Calculated properties

Formula; Symmetry; Case; observed; Functional; Remark; Calculated direct band gap [eV]
α-manganous sulfide; Fm-3m, cubic; -; -; revPBE+D3; D3 may have made this false; 0.96
M-type hexaferrite PbFe₁₂O₁₉; -; -; -; r2SCANh; -; 2.58
Cs₂Hg₃S₄; Ibam, orthorhombic; -; optical gap = 2.8 eV (roughly, at an unstated temperature); GGA-PBE; -; 1.76
FeTe₂O₅Br; P2₁/c, monoclinic; -; -; revPBE; it relaxed far from the starting structure; 1.12
BaLa₂In₂S₇; Pbam, orthorhombic; structure relaxed at the r²SCAN level; -; mTASK; -; 2.80
Pb₅S₂I₆; C2/m, monoclinic; -; optical gap = 2.0 eV (single crystal, 298 K, approximate value, reflectance); GGA-PBEsol; -; 1.68
Na₂In₂SiS₆; Cc, monoclinic; -; band gap = 3.27 eV (monoclinic); r²SCAN; -; 2.84
Cs2CuNbSe4; Fddd; on the r2SCAN+rVV10 structure; -; G₀W₀@r2SCAN; -; 3.12
zinc blende aluminium nitride; -; -; AlN (F-43m): smallest direct gap = 5.93 eV (film, spectroscopic ellipsometry); B3LYP; -; 6.07
tricesium arsenide (Cs₃As); P6₃cm, hexagonal; r2SCAN+rVV10 optimized structure; -; G₀W₀@r2SCAN; -; 0.85
omeiite (OsAs₂); -; structure relaxed at the r²SCAN level; -; evGW0; -; 1.27
NaCl-type argentous fluoride; -; -; smallest direct gap = 4.63 eV (single crystal, direct transition at zone centre); PBE0; -; 3.81